Simulation summary

chalcopyrite MgGeAs₂(110), d_slab = 10.6 Å; LDA; calculated Eg (direct): 0.874 eV
rhombohedral MoS₂, 2D sheet, 2L; LDA; calculated Eg (direct): 1.698 eV
theta-Al₂O₃(100), d_slab = 5.8 Å; HSE06@PBE; calculated Eg (direct): 6.221 eV [experiment: bulk Al2O3 (α, R-3c): band gap 8.8 eV (300 K)]
wurtzite CdS (space group P6₃mc, No. 186); PBE; calculated Eg (direct): 1.108 eV [experiment: band gap 2.42 eV (bulk)]
chalcopyrite-type SnZnSb₂(110), d_slab = 6.6 Å; HSEsol (remark: doubtful: the gap is so narrow that the bands may be crossed or inverted); calculated Eg (direct): 0.679 eV [experiment: bulk SnZnSb2 (I-42d): band gap 0.4 eV]
NbTaMgO₆(101) (space group P4̄2₁m, No. 113), d_slab = 8.4 Å; WC; calculated Eg (direct): 2.825 eV
ordered Cd₀.₅Zn₀.₅Te (space group R3m, No. 160); PBE; calculated Eg (direct): 0.659 eV
α-quartz SiO₂(0001) (space group P3₁21, No. 152), d_slab = 10.9 Å; PBEsol; calculated Eg (direct): 3.764 eV [experiment: bulk SiO2 (P42/mnm): optical gap 8.75 eV (single crystal, 290 K, optical absorption threshold)]
InCuP₂Se₆ (space group P3̄1c, No. 163), 2D sheet, 2L; PBE+D3; calculated Eg (direct): 0.809 eV
Hf₃S₄Se₂ (space group Cm, No. 8), 2D sheet, 1-layer slab; PBE; calculated Eg (direct): 0.916 eV
PtSiS(001) (space group P2₁3, No. 198), d_slab = 11.7 Å; HSE06@PBE; calculated Eg (direct): 1.271 eV
MoWS₂Te₂ (space group Cm, No. 8), 2D sheet, 2L; r²SCAN+D3(BJ); calculated Eg (direct): 1.352 eV
SnGeSeTe(112̄0) (space group R3m, No. 160), d_slab = 6.3 Å; revPBE; calculated Eg (direct): 1.024 eV
Al₂NP(112̄0) (space group P3m1, No. 156), d_slab = 7.0 Å; HSE06; calculated Eg (direct): 2.397 eV
ordered K₂Se₀.₅Te₀.₅ (space group R3̄m, No. 166); HSE06@PBE; calculated Eg (direct): 2.808 eV
Na₃PN₂O₆ (space group Imm2, No. 44); r2SCAN; calculated Eg (direct): 2.773 eV
BaSrPI (space group R3m), (11-20) surface, 6.9 Å film; HSE06@PBE; calculated Eg (direct): 1.468 eV
rosiaite (PbSb₂O₆), (112̄0)-oriented surface, d_slab = 5.4 Å; r2SCAN; calculated Eg (direct): 3.060 eV
AgTlTe (space group Pnma), (010) surface, 4.8 Å film; PBEsol; calculated Eg (direct): 0.406 eV
Cd5S2Se2Te (space group Imm2), (100) surface, 8.6 Å film; PBEsol; calculated Eg (direct): 1.498 eV
TiS3 (space group P21/m); HSEsol; calculated Eg (direct): 1.105 eV [experiment: band gap 0.9 eV (77 K, photocurrent spectroscopy)]
cubic GaP; PBEsol+D3(BJ); calculated Eg (direct): 1.573 eV [experiment: smallest direct gap 2.88 eV (0 K)]
GeSb₂Te₄ (space group R3m, No. 160); HSE06; calculated Eg (direct): 0.424 eV
ordered Ga₀.₅In₀.₅N (space group R3̄m, No. 166); HSE06; calculated Eg (direct): 1.869 eV [experiment: Ga0.5In0.5N (alloy, wurtzite, P63mc): band gap 1.75 eV (film, 295 K, optical absorption)]